DFT results

Compound & Symmetry & System & observed & Theory & Result \\
\hline
Sn₂SO & - & atomically thin sheet, biaxially strained in plane by +2% & - & PBEsol & mean distance to the closest neighbouring atom 2.259 Å; vertical height h between the lowest and highest atoms 2.736 Å; minimum first-shell distance around S 2.569 Å; maximum distance from S to its first-shell neighbors 2.620 Å \\
AgAlS2 & P3m1 & +2% uniaxial strain along [1-100], other dimensions held & unstrained AgAlS2 (I-42d): band gap = 3.13 eV (single crystal, room-temperature gap) & PBEsol & calculated band-gap energy 1.76 eV \\
TiTaNi2Si4 & P2/m & - & - & PBE & DOS near E_F (about ±0.2 eV) 0.526 states/eV per atom \\
Ca₃Zn₄As₄ & Immm & - & - & PBEsol & ΔH_f -0.61 eV/atom \\